Lu<sub>5</sub>Ge<sub>3</sub> in P6<sub>3</sub>/mcm, #193 by optB88-vdW → cell volume per atom 22.8 Å³/atom
K<sub>2</sub>AgIn<sub>3</sub>Se<sub>6</sub> in C2/c, #15 by revPBE+D3 → cell volume per atom 29.7 Å³/atom [lab value: volume = 29.69 Å³/atom (293 K, diffraction)]
Fe2Mo3O8 in P63mc by HSE06+D3 (remark: D3 may have made this false) → cell volume per atom 11.0 Å³/atom [lab value: volume = 11.16 Å³/atom (diffraction)]
rutile-type osmium dioxide by r2SCAN+rVV10 → cell volume per atom 10.5 Å³/atom [lab value: volume = 10.75 Å³/atom (diffraction)]
rock-salt barium sulfide in Fm-3m, #225 by r2SCAN+rVV10, at 300 K with vibrations → cell volume per atom 33.0 Å³/atom [lab value: volume = 32.58 Å³/atom (diffraction)]
rhombohedral nickel subsulfide by r2SCAN+rVV10 → cell volume per atom 13.0 Å³/atom [lab value: volume = 13.60 Å³/atom (diffraction)]
tetragonal terbium phosphate by revPBE+D3 → cell volume per atom 12.2 Å³/atom [lab value: volume = 12.19 Å³/atom (diffraction)]
B2 ScRh in Pm-3m, #221 by optB88-vdW → cell volume per atom 16.6 Å³/atom [lab value: volume = 16.45 Å³/atom (diffraction)]
MnP-type cobalt monophosphide by optB86b-vdW → cell volume per atom 11.4 Å³/atom [lab value: volume = 11.66 Å³/atom (diffraction)]
spinel LiTi<sub>2</sub>O<sub>4</sub> by r2SCAN+U → cell volume per atom 10.7 Å³/atom [lab value: volume = 10.55 Å³/atom (diffraction)]
rock-salt CoO in Fm-3m by optB86b-vdW → cell volume per atom 9.0 Å³/atom [lab value: volume = 9.68 Å³/atom (diffraction)]
wurtzite cadmium sulfide in P6<sub>3</sub>mc, #186 by optB86b-vdW → cell volume per atom 25.3 Å³/atom [lab value: volume = 25.12 Å³/atom (diffraction)]